With DFT-PBE, we obtain for rhombohedral Ga2Al3As4Bi in R3m a formation energy of -0.30 eV per atom. Calculations on rhombohedral TiGe2N4 in R3m with DFT-PBE yield a formation energy of -0.30 eV per atom. Calculations on rhombohedral Ta2Si4C5 in R-3m with rev-vdW-DF2 yield a density of states within about 0.4 eV of the Fermi level of 0.179 states/eV per atom. Calculations on cubic SrSi2 (strontium disilicide) in P4132 with SevenNet-0 (machine-learned potential) (remark: without LO-TO splitting) yield a highest zone-center phonon frequency of 323 cm⁻¹. Calculations on monoclinic ZrCl4 (zirconium tetrachloride) in P2/c with rev-vdW-DF2 yield a volume of 27.1 Å³ per atom. When it is measured, the volume is 27.82 Å³/atom (diffraction). Calculations on cubic Lu2AgTl in Fm-3m (at 6 GPa) with DFT-r2SCAN yield a density of states within about 0.2 eV of the Fermi level of 0.540 states/eV per atom and a mean Fermi velocity of 3.823 10⁵ m/s. Calculations on L12-ordered Au3Cu (+2% strain applied along the [001] axis) with DFT-PBEsol yield a lowest optical phonon at the zone centre (negative if imaginary) of 83.22 cm⁻¹. With DFT (LDA), we obtain for orthorhombic Pb2SnTiO6 in Pmm2 a computed band gap of 1.80 eV. Calculations on SrRuO3 in C2/m (-2% biaxial strain in the (100) plane) with DFT-PBE yield a lattice constant a of 9.820 Å, a lattice constant b of 5.499 Å, a lattice constant c of 7.751 Å, a density of 6.025 g/cm³, a mean distance to the nearest neighbour of 2.131 Å and a shortest distance from Ru to its first shell of neighbours of 1.940 Å. Measurements on unstrained SrRuO3 (orthorhombic, Pnma) find a density of 6.484 g/cm³. With DFT-PBE, we obtain for Ga5AlP2As4 in R3 (at 2 GPa) a mean electron effective mass of 0.09 electron masses. With DFT-PBEsol, we obtain for Mo4TiN5 in R-3m a density of 8.590 g/cm³, a mean distance to the nearest neighbour of 2.120 Å, a lattice constant a of 2.897 Å, a lattice constant c of 40.02 Å and a mean distance from the Mo site to its 6 nearest neighbours of 2.163 Å. With PET-OMat-S (machine-learned potential), we obtain for PtCu2Al in R-3m a formation energy of -0.45 eV per atom. Calculations on trigonal Sc2GaN3 in P-3m1 (biaxial ε∥ = -2.25%, (0001) plane) with vdW-DF-C09 (remark: without LO-TO splitting) yield a highest zone-center phonon frequency of 682 cm⁻¹. With DFT-r2SCAN, we obtain for h-boron nitride in P63/mmc ((0001) biaxial strain, ε∥ = +2%, ε⊥ = 0) a computed band gap of 3.93 eV. When unstrained BN (hexagonal, P63/mmc) is measured, the band gap is 6.4 eV (approximate). Calculations on orthorhombic TiSi (titanium monosilicide) in Cmmm (uniaxial ε_[100] = +2%, ε⊥ = 0) with DFT-PBE yield a mean distance to the nearest neighbour of 2.667 Å, a shortest distance from Ti to its first shell of neighbours of 2.667 Å and a longest distance from Ti to its first shell of neighbours of 2.832 Å. With DFT-PBE, we obtain for tetragonal TiO (titanium monoxide) in P42/mmc (at 10 GPa) a mean Fermi velocity of 2.148 10⁵ m/s. Calculations on CoZn in P-6m2 (+1.5% biaxial strain in the (0001) plane) with WC yield a density of states within about 0.2 eV of the Fermi level of 1.143 states/eV per atom, a mean Fermi velocity of 2.554 10⁵ m/s, a spin polarisation near the Fermi level of -61.70 % and a largest spin moment on one atom of 1.337 μB. Calculations on orthorhombic VWO4 in Cmmm with DFT-PBEsol (remark: not the ground state) yield a computed band gap of 0.00 eV. Calculations on cubic magnesium silicide with r²SCAN+SOC yield a shear modulus (Hill average) of 51.65 GPa, a Young's modulus (Hill average) of 119.9 GPa, an elastic constant C11 of 129.3 GPa, an elastic constant C12 of 23.83 GPa and an elastic constant C44 of 50.94 GPa. When it is measured, the shear modulus is 47.6 GPa (Voigt average from measured stiffnesses), the Young's modulus is 120 GPa (antifluorite), the C11 is 121 GPa (300 K), the C12 is 22 GPa and the C44 is 46.4 GPa (single crystal, 298 K, adiabatic). With SevenNet-0 (machine-learned potential), we obtain for ε-iron monosilicide in P213 (-2% strain applied along the [001] axis) (remark: without LO-TO splitting) a highest zone-center phonon frequency of 408 cm⁻¹. As measured, unstrained FeSi (cubic B20, P213) has a highest zone-centre phonon of 436 cm⁻¹ (Raman scattering). Calculations on rhombohedral AgLiTaNbO6 in R3 with DFT-PBEsol yield a computed band gap of 2.12 eV. Calculations on monoclinic Bi2SeTe2 in Cm with DFT-r2SCAN yield a computed smallest direct gap of 0.683 eV. Measurements on Bi2SeTe2 (kawazulite, rhombohedral tetradymite-type, R-3m) find a band gap of 0.3 eV (single crystal, 295 K, infrared reflectance with Kramers-Kronig analysis). With DFT-PBEsol, we obtain for TiSnSi2O8 in P3 (at 4.5 GPa) a lattice constant a of 4.984 Å, a lattice constant c of 9.411 Å, a density of 2.876 g/cm³, a mean distance to the nearest neighbour of 1.692 Å, a shortest distance from O to its first shell of neighbours of 1.600 Å and a longest distance from O to its first shell of neighbours of 1.929 Å. Calculations on trigonal InAl2Sb3 in P3m1 (-0.5% strain applied along the [0001] axis) with PBE+D3 yield an energy relative to the unstrained cell of 0.183 meV/atom and a uniaxial stress, positive in tension of -0.432 GPa.